Calculations on tetragonal LiBaGaP₂ (space group #119) (+2% uniaxial strain along [001]) with HSE06@PBE yield a computed Eg of 1.3 eV.

Experiment gives Ni3Mn (Pm-3m) an ordered moment of 3.15 μB (for Mn, atomically ordered alloy, approximate value). Calculations on L12 Ni₃Mn (space group #221) with r2SCAN meta-GGA yield an elastic tensor component C44 of 143.1 GPa, a largest local magnetic moment (spin contribution) of 3.617 μB, a Poisson's ratio (Voigt–Reuss–Hill average) of 0.280, a speed of sound (longitudinal, polycrystalline) of 6.095 km/s, a transverse wave speed cT in a polycrystalline solid of 3.368 km/s and a Debye temperature (elastic) of 499.7 K.

Calculations on tetragonal GaAl₂PAs₂ (space group #119) (+3% biaxial strain in the (001) plane, other dimensions held) with DFT (PBE) (remark: without LO-TO splitting) yield a highest Γ-point phonon frequency of 377 1/cm.

Calculations on TaRuCu2 (space group P4/mmm) with DFT (PBE) yield an average DOS within approximately ±0.2 eV of the Fermi level of 0.652 states/eV per atom, a Fermi-surface average of vF of 3.480 10⁵ m/s, a shear modulus (VRH average) of 64.20 GPa, a Young's modulus (Voigt–Reuss–Hill average) of 174.0 GPa, an elastic tensor component C11 of 274.4 GPa and an elastic tensor component C12 of 201.2 GPa.

Calculations on trigonal Ga₅Al₅C₆P₂ (space group #156) with MACE-MPA-0 (machine-learned potential) yield a heat of formation of 0.1 eV per atom.

With DFT (PBEsol), we obtain for B20 CoSi (space group P213) (-1.5% uniaxial strain along [110]) (remark: doubtful) a tension-positive uniaxial stress of -5.011 GPa.

In the lab, unstrained ZnTe (cubic, F-43m) shows an electronic permittivity of 7.3 (300 K). Calculations on ZnTe (-1% biaxial strain in the (111) plane) with DFT (PBE) (remark: doubtful) yield an average electronic part of the relative permittivity of 9.054.

Calculations on an isolated sheet of GeS (-1.5% biaxial strain in its plane) with HSE06@PBE yield a computed Eg of 2.1 eV.

Calculations on monoclinic Sn₄Ge₄Se₇Te (space group #6) with DFT-LDA yield a hole effective mass (harmonic mean over directions) of 0.456 m_0.

In experiments on Cu2PbO2 (C2/c), the volume is 15.08 Å³/atom (diffraction). Calculations on Cu2PbO2 (space group C2/c) with PET-OMat-S (machine-learned potential) yield a volume per atom of 16 A^3/atom.

With r2SCAN meta-GGA, we obtain for monoclinic TiV₃O₈ (space group #10) (at 5 GPa) a net magnetic moment μ of 0.2 μ_B/atom.

Calculations on monoclinic Ge₃SnO₈ (space group #12) with LDA+U yield a CBM effective mass of 0.20 m_0.

With RPBE, we obtain for orthorhombic Nb₃Mo₂CN₄ (space group #38) (+1.5% biaxial strain in the (001) plane) a volume per atom of 11 A^3/atom.

In experiments on Nb2O5 (P2/m), the density is 4.55 g/cm³ (H-Nb2O5) and a = 21.08, b = 3.83, c = 19.33 Å (298 K, powder X-ray diffraction, on the paper's own axes). Calculations on Nb2O5 (space group P2/m) with r2SCAN meta-GGA yield a ρ of 4.566 g/cc, a nearest-neighbor distance averaged over all atoms of 1.922 Å, a lattice parameter along the a axis of 3.835 Å, a lattice constant b of 3.852 Å, a unit cell dimension c of 6.780 Å and a β angle of the conventional unit cell of 105.1 °.

Calculations on In2TeSe (space group R3m) with PET-OMat-S+D3(BJ) (machine-learned potential) yield a bulk elastic modulus of 25 GPa.

As measured, unstrained AlSb (phase not stated) has a smallest direct gap of 2.2 eV (77 K). With HSE06 hybrid DFT, we obtain for wurtzite AlSb (+1% biaxial strain in the (11-20) plane, other dimensions held) a computed minimum direct energy gap of 1.441 eV.